Calculated properties

B1 N1 (P-6m2) by LDA → volume 8.6 Å³/atom; vs observed: B1 N1 (F-43m): volume = 5.91 Å³/atom (diffraction)
Mo3 N4 Nb1 (P-6m2) by r²SCAN → volume 10.2 Å³/atom
cubic KMgCl3 by PBEsol → volume 24.1 Å³/atom
zinc-blende GaSb, +0.75% (110) biaxial strain by LAK → volume 31.0 Å³/atom
As2 Mg1 Na2 Zn1 (P-4m2) by LDA → volume 20.2 Å³/atom
delafossite CuGaO2, external pressure of 10 GPa by PET-OMAD-S (machine-learned potential) → volume 10.3 Å³/atom; vs observed: CuGaO2 (R-3m) at ambient pressure: volume = 11.32 Å³/atom (diffraction)
Ga2AlAs3 (I-4m2), +2.25% uniaxial strain along [100] by PET-MAD-S 1.6 (machine-learned potential) → volume 23.1 Å³/atom
Pb2CdS2Se (P-3m1) by PBEsol → volume 24.4 Å³/atom
rock-salt MgSe (Fm-3m), at 1.5 GPa by r²SCAN → volume 20.0 Å³/atom
rock-salt SnAs (Fm-3m) by PBEsol → volume 23.4 Å³/atom
hcp Lu by PBEsol → volume 27.5 Å³/atom; vs observed: volume = 29.69 Å³/atom (diffraction)
Nb1 W7 (Pm-3) by PBEsol → volume 16.2 Å³/atom
HP3-SiS2, -1.5% (001) biaxial strain by PET-OMat-S (machine-learned potential) → volume 22.9 Å³/atom; vs observed: unstrained SiS2 (I-42d): volume = 21.34 Å³/atom (diffraction)
B2 TiRu (Pm-3m), at 3 GPa by r²SCAN → volume 14.2 Å³/atom; vs observed: TiRu (Pm-3m) at ambient pressure: volume = 14.47 Å³/atom (diffraction)
C1 Hf2 N2 W1 (P3m1) by PBEsol → volume 11.2 Å³/atom
ordered Ga0.5In0.5N (P3m1) by PBEsol → volume 13.4 Å³/atom
As2 B1 Ga1 (P-4m2), +1.2% (001) biaxial strain by PBE → volume 18.9 Å³/atom
In2SbP (P-4m2) by PBEsol → volume 29.8 Å³/atom
T2-MgAl2C2, -3% uniaxial deformation along [11-20] by PET-OMat-S (machine-learned potential) → volume 11.4 Å³/atom; vs observed: unstrained MgAl2C2 (P-3m1): volume = 11.49 Å³/atom (298 K, diffraction)
Si2 Sn1 (I-4m2) by PET-MAD-S 1.6 (machine-learned potential) → volume 24.7 Å³/atom
Au3 Ta1 (Fm-3m) by PET-OMAD-S (machine-learned potential) → volume 16.9 Å³/atom
Ca1 Sb2 Zn2 (P-3m1), -0.5% (0001) biaxial strain by LDA → volume 23.9 Å³/atom; vs observed: unstrained Ca1 Sb2 Zn2 (P-3m1): volume = 25.50 Å³/atom (diffraction)
D022 VAl3 by r²SCAN → volume 14.4 Å³/atom
C2 K2 Pd1 (P-3m1) by LDA → volume 21.9 Å³/atom
ordered CaTe0.5S0.5 (P4/mmm) by PBEsol → volume 27.1 Å³/atom
Al1 Au2 Ti1 (Fm-3m) by optB88-vdW → volume 16.8 Å³/atom
B2 LuZn by PBEsol → volume 20.3 Å³/atom; vs observed: volume = 21.27 Å³/atom (diffraction)
CaCd (R-3m) by PBEsol → volume 26.8 Å³/atom
Ir1 Zr2 (I4/mcm) by r²SCAN → volume 20.4 Å³/atom
Cu (Fm-3m) by r²SCAN → volume 11.4 Å³/atom; vs observed: volume = 11.81 Å³/atom (diffraction)
rutile-type IrO2, +1.2% (001) biaxial strain by PBE → volume 11.0 Å³/atom; vs observed: unstrained IrO2 (P42/mnm): volume = 10.68 Å³/atom (diffraction)
C1 N1 Nb1 V1 (P3m1) by r²SCAN → volume 9.8 Å³/atom